Simulation summary

BaCaN12 (Pm) by PET-OMat-S (machine-learned potential) → shear modulus (VRH average) 11.53 GPa, Hill-averaged Young's modulus 31.09 GPa, maximum zone-centre phonon frequency ω_max of the modelled cell 2267 cm-1, Hill-averaged Poisson ratio 0.348, aggregate compressional wave velocity VP 4.294 km s⁻¹, aggregate shear-wave velocity VS 2.073 km s⁻¹
RbTaSI2Cl2 (C2) by r2SCAN → electron effective mass m* 2.18 m0
PtPd2 (P-3m1), (0001) in-plane biaxial strain of +1% by HSE06 → lowest q = 0 optical phonon frequency ν_opt (minus sign if imaginary) 75.45 cm-1
Ir2AlGa (Fm-3m) by rSCAN → density of states N(E) averaged over approximately EF ± 0.2 eV 0.394 states/eV per atom, average Fermi velocity 3.703 10⁵ m/s
Zn2BiS (R-3m) by SevenNet-l3i5 (machine-learned potential) → ΔEf -0.12 eV per atom
Ba2Ca2SbTe2Cl (I4/mmm) by HSE06 → volume 37.9 A^3/atom
LaPt2Cu (Cmmm) by PET-OMat-S (machine-learned potential) → volume 18.6 A^3/atom
Zr4PdAg (Cmmm), same cell size and shape as Zr4PdCu by r2SCAN+SOC → theoretical E_gap 0.00 eV
BaAgBr6 (R-3m) by PET-MAD-S 1.6 (machine-learned potential) → volume 31.6 A^3/atom
Ga7Sb5As2 (R3m) by PBEsol (remark: without LO-TO splitting) → highest phonon wavenumber at q = 0 (without LO–TO splitting) 251 cm-1
La2Ru3Pt (R-3m) by SevenNet-l3i5 (machine-learned potential) → incompressibility 133 GPa
tetragonal scheelite bismuth vanadate, [001] axis strained uniaxially by +1% by r2SCAN → volume 12.8 A^3/atom; vs experiment: unstrained BiVO4 (Pbcn): volume = 13.46 Å³/atom (diffraction)
Sr2AlVO6 (Fm-3m) by N12 → incompressibility 187 GPa
SnInAsSe (P3m1) by optB86b-vdW → volume 29.1 A^3/atom
V2Fe (Fmmm) by r2SCAN (remark: doubtful) → magnetic moment 0.27 Bohr magnetons per atom
MoPd (Pmma) by r2SCAN → D_calc 11.22 g/cm3, average nearest-neighbor distance 2.719 Å, a-axis length 4.454 Å, b-axis lattice constant 2.719 Å, unit-cell parameter c 4.945 Å, average Pd-site bond length (12 nearest neighbors) 2.769 Å